First-principles data

Formula	Symmetry	System	Theory	Result	experiment
K2CuNbSe4	Fddd	-	DFT-PBE	volume 30 A^3/atom	-
LiFe(PO4)F	P-1	start: r²SCAN	spin-polarised G0W0@r2SCAN	energy of the lowest unoccupied d state above the CBM (G0W0 from r2SCAN) 0.00 eV	-
3R-tungsten(IV) sulfide	-	-	r2SCAN+D4	total magnetic moment per atom 0.0 μB/atom	-
Na3PSe2S2	P21212	-	DFT (r2SCAN)	volume 23 A^3/atom	-
BeHF3	Pnma	-	DFT-PBE	E_f -2.5 eV atom⁻¹	-
AgLiSe	P4̄3m	-	DFT (r2SCAN)	total magnetic moment per atom 0.0 μB/atom	-
BaMnS₃	P6₃/mmc	-	DFT-PBE	volume 22 A^3/atom	-
Cs2SrMgBi2	Pmc21	-	r2SCAN+rVV10	E_f -0.7 eV atom⁻¹	-
V5F12	P2	-	r2SCAN+U	volume 12 A^3/atom	-
BCGd₂Ru₆	Fm3̄m	-	DFT (r2SCAN)	E_f -0.2 eV atom⁻¹	-
trizinc diarsenide	I4̄2d	-	HSE06 with spin-orbit coupling	calculated E_gap 0.1 eV	Zn3As2 (I41/acd): band gap = 1.0 eV
K3Ru2O8	R-3m	-	DFT (r2SCAN)	calculated density 3.43 g cm⁻³; decomposition energy (negative if stable) -7 meV/atom; cohesive energy (E_coh) 4.30 eV atom⁻¹; density of states at the Fermi energy 0.65 per eV per atom	-